DFT results

As measured, AlN (P63mc) has a volume of 10.43 Å³/atom (diffraction). At the PBEsol level, layered hexagonal AlN (P63/mmc, no. 194) shows an atomic volume of 9.8 Å3/atom.